Calculated properties

crystal & symmetry & case & functional & result & measured \\
\hline
BaCo2RuO5 & P1 & - & r2SCAN+U & volume 13 Å³/atom & - \\
cesium nickel oxide CsNiO2 & Fd-3m, cubic & - & derived from the RPA on the spins' coupling (on r2SCAN+U's orbitals) & lead of the best antiparallel order over parallel spins by the RPA 457 meV per magnetic atom & - \\
Ba2Ti3Sb4 & Ibam & j: 0.0, double counting: fixed, bands: r2scan, kelvin: 600 & r2SCAN+DMFT at 600 K with J = 0 eV and a fixed double counting & magnetic ions' share of the states at the poorer edge of the gap by DMFT, taken as 0 if there is no gap or a wide band sets it 0.00 % & - \\
C2 O5 Rh1 & P3, trigonal & - & HSE06+D3 & volume 13 Å³/atom & - \\
copper platinum chromium sulfide CuPt3CrS5 & Imm2, orthorhombic & - & r2SCAN+rVV10 & density 7.76 g/cm³; energy above competing phases 144 meV/atom; cohesive energy 4.65 eV/atom; states at Fermi level 0.19 per eV per atom & - \\
olivine CoPO4 & - & - & r2SCAN+U & mass that the first step gives off as O2 5.2 % & - \\
Ruddlesden-Popper Sr2TiO4 & - & - & PBE0 & volume 13 Å³/atom & volume 13.58 Å³/atom (diffraction) \\
NiFe3O5F & C2 & - & r2SCAN+U & largest atomic moment 3.89 μB; magnetisation 0.00 T; lead of parallel spins over the best other order -201 meV per magnetic atom & - \\
B2 O6 Rh1 Y1 & P2/c, monoclinic & - & r²SCAN & density 4.94 g/cm³; energy above competing phases 75 meV/atom; cohesive energy 6.39 eV/atom & - \\
Ag1 Ni1 P1 S4 & Pna21, orthorhombic & - & r2SCAN+rVV10 & energy of formation -0.3 eV/atom & - \\
intermetallic CsLiSn2 & Fd-3m, cubic & - & r²SCAN & energy of formation -0.4 eV/atom & - \\
Sc2Ag3Ge3 & Imma & - & r²SCAN & energy of formation -0.4 eV/atom & - \\